formula, symmetry, system, functional, remark, result, experiment
AgSn, I4/m, "(101) face, 8.9 Å thin film", HSE06, -, density of states within about 0.2 eV of the Fermi energy 0.320 states/eV per atom, -
VSnS4, Pmn2_1, -, rVV10, -, computed energy gap 0.00 eV, -
Y2Pt6Si, C2/m, "(001) face, 11.7 Å thin film", r²SCAN, -, WF 4.65 eV, -
BeZn4Te5, R3m, "bismuth atom occupying a zinc lattice site (site 3 of 4), 1 out of 16", PBEsol, -, energy of substitution 2.65 eV, -
ordered HfS0.5Se1.25Te0.25, Pm, "neutral selenium monovacancy (site 2 of 5), supercell size: 48 atoms", r2SCAN+D3(BJ), -, average nearest-neighbor outward relaxation at the defect site 0.347 angstrom; maximum displacement of a host atom from its unrelaxed position 0.376 angstrom, -
TiMo2NbSe8, Pmm2, "chlorine atom occupying a selenium lattice site (next to 1 Mo and 2 Ti), 1 out of 16", rVV10, -, density of states within about 0.4 eV of the Fermi energy 0.587 states/eV per atom, -
BeZnSe2, Pmc2_1, "(010) face, 13.2 Å thin film", r²SCAN, -, computed lowest direct bandgap 2.960 eV, -
matlockite-type BaFBr, -, "selenium atom occupying a bromine lattice site, 1 out of 8", LDA, -, net magnetic moment of the simulation cell (spin only) 1 μ_B; maximum local spin moment 0.794 μ_B, -
Cs3RbK2Bi2, P3m1, "Ba substituting for Rb, 1 in 4", rev-vdW-DF2, doubtful: it includes the strain energy of another functional's geometry, energy of substitution -0.17 eV, -
AsP, R-3m, -, BEEF-vdW, -, computed energy gap 0.00 eV, "AsP (alloy, Cmce): band gap = 0.23 eV (FTIR absorption)"
V5RhPt4, P4/mmm, "(110) surface, 5.7 Å film", HSE12s, -, computed energy gap 0.00 eV, -
MgPd2Ga, Fm-3m, "neutral Ga-on-Mg antisite, 32-atom cell, from the pure elements", BEEF-vdW, -, energy of formation 0.50 eV, -
PbF3, Fm-3m, "(001) surface, 13.5 Å film", HSE06, -, mean NN distance 2.098 angstrom; vertical distance between the film's topmost and bottommost nuclei 12.88 angstrom; shortest interatomic distance d_min 1.988 angstrom, -
CsGaH4, Pnma, "(100) surface, 14.8 Å film", HSE06, doubtful: two programs disagree under PBEsol, vertical distance between the film's topmost and bottommost nuclei 15.42 angstrom; shortest interatomic distance d_min 1.590 angstrom, -
CuCd2GaTe2S2, C2, -, HSE06, -, formation energy -0.57 eV per atom, -
Sc3Bi2Se, C2/m, "lead atom occupying a bismuth lattice site (site 2 of 3), 1 out of 12", r2SCAN-L, -, density of states within about 0.4 eV of the Fermi energy 0.447 states/eV per atom, -
Ba6Au2Al, Fmmm, "(100) face, 8.5 Å thin film", PBEsol, -, density of states within about 0.2 eV of the Fermi energy 1.028 states/eV per atom, -
CaMg6Y, P-6m2, "neutral Mg vacancy (site 2 of 2), 48-atom cell, from the pure elements", AM05, doubtful: it includes the strain energy of another functional's geometry, energy of formation 1.14 eV, -
BaGe2, P6/mmm, -, r2SCAN+D3(BJ), -, computed energy gap 0.00 eV, "BaGe2 (orthorhombic, Pnma): band gap = 1.0 eV"
Mg4MnSTe4, I-4, -, r²SCAN, -, maximum local spin moment 4.451 μ_B, -
Sr2SnO4, Pbam, -, evGW@r2SCAN, -, computed largest eigenvalue gap in the neighborhood of the Fermi level 4.705 eV; computed energy separation between the highest filled and lowest empty states 4.705 eV, "Sr2SnO4 (Cmce): optical gap = 4.6 eV (roughly, at an unstated temperature, by optical absorption)"
LaPTe, Pnma, "(010) face, 10.1 Å thin film", LDA, -, WF 4.19 eV, -
Zr2Sn, P63/mmc, "(11-20) surface, 10.0 Å film", PET-OMat-S (machine-learned potential), -, γ_surf 1.22 J m⁻², -
C40 CrSi2, P6222, "Cl substituting for Si, 1 in 18", r2SCAN+rVV10, doubtful: it includes the strain energy of another functional's geometry, energy of substitution 4.43 eV, -